Computed values

1. orthorhombic MoCr3O8 (space group Cmmm): SevenNet-0 (machine-learned potential) shear modulus (Hill average) 56.01 GPa, Young's modulus (Hill average) 150.8 GPa
2. rhombohedral KNbO3 (space group R3m): DFT-PBE static dielectric constant 27.7 [experiment: KNbO3 (Amm2): static permittivity = 1000 (component relevant to r42)]
3. rhombohedral La2CrNiO6 (space group R-3): PBE+U volume 12.1 Å³/atom
4. orthorhombic ZrTiO4 (space group Pmmn): DFT-r2SCAN lattice constant a 3.469 Å, lattice constant b 3.512 Å, lattice constant c 10.42 Å, density 5.314 g/cm³, mean distance to the nearest neighbour 1.980 Å [experiment: ZrTiO4 (orthorhombic, Pbcn): density = 5.15 g/cm³ (theoretical density from unit cell)]
5. rhombohedral PdAu (space group R-3m): PW91 density of states within about 0.2 eV of the Fermi level 0.621 states/eV per atom, mean Fermi velocity 5.300 10⁵ m/s
6. trigonal Te (space group P3121), +1.5% biaxial strain in the (0001) plane: PBEsol+D3 calculated band gap 0.00 eV [experiment: unstrained Te (P3121): band gap = 0.33 eV (0 K)]
7. Sn3Si2C3 (space group P3m1): rev-vdW-DF2 density of states within about 0.2 eV of the Fermi level 0.189 states/eV per atom
8. hexagonal Ge2Sb2Te5 (space group P-3m1), under uniaxial strain of +2% in the [11-20] direction: optB88-vdW volume 32.1 Å³/atom
9. tetragonal HfO2 (space group P42/nmc): revPBE (remark: doubtful: it includes the strain energy of another functional's geometry) formation energy -3.27 eV/atom [experiment: HfO2 (monoclinic, P21/c): formation enthalpy = -1144.7 kJ/mol (298 K)]
10. trigonal Li2FeP2Se6 (space group P312): DFT-PBEsol formation energy -0.42 eV/atom
11. GeO2 (space group Cc), +0.75% biaxial strain in the (001) plane: DFT-PBE volume 17.1 Å³/atom [experiment: unstrained GeO2 (P42/mnm): volume = 9.26 Å³/atom (diffraction)]
12. Au2HgSiTe4 (space group I-42m): DFT-PBEsol density 7.712 g/cm³, mean distance to the nearest neighbour 2.638 Å, lattice constant a 6.321 Å, lattice constant c 12.21 Å, mean distance from the Au site to its 4 nearest neighbours 2.704 Å
13. HfZr2TiSi8 (space group Cm), +2.25% shear strain between [001] and [010]: PET-MAD-S 1.6 (machine-learned potential) energy relative to the unstrained cell 2.670 meV/atom, shear stress 2.409 GPa
14. BaSrRu2O6 (space group Amm2): SevenNet-0 (machine-learned potential) bulk modulus 136 GPa
15. 1T-TiTe2 (space group P-3m1): PBE+D3(BJ) density of states within about 0.2 eV of the Fermi level 0.474 states/eV per atom, mean Fermi velocity 4.568 10⁵ m/s, Drude plasma energy (mean over directions) 3.483 eV, Drude plasma energy (in the basal plane) 3.932 eV, Drude plasma energy (along c) 2.338 eV, resistivity times mean free path, ρλ (mean over directions) 20.43 10⁻¹⁶ Ω m²
16. orthorhombic MgSiAs2O8 (space group Amm2), under uniaxial strain of +1% in the [010] direction: DFT-r2SCAN longest distance from Si to its first shell of neighbours 1.863 Å, mean transverse strain -0.228 %